Computed values

formula, symmetry, system, observed, method, volume [Å³ per atom]
Ag2Pt2Ga, Immm, -, -, r2SCAN, 17
Sn₂ZnCdTe₄, #156, -, -, rev-vdW-DF2, 35
enargite-type Cu₃PSe₄, -, -, volume 20.45 Å³/atom (diffraction), PBEsol, 20
Sn₃SeTe₂, #164, P-3m1 order with 17% unlike pairs, -, r2SCAN, 31
CdBiO2F, P21/m, -, -, rev-vdW-DF2, 17
PdNbSe, #198, -, -, PBEsol, 19
CaCoIn2, Cmcm, -, -, PBEsol, 21
Zr₂NbReS₈, #44, +0.75% uniaxial strain along [001], -, rVV10, 21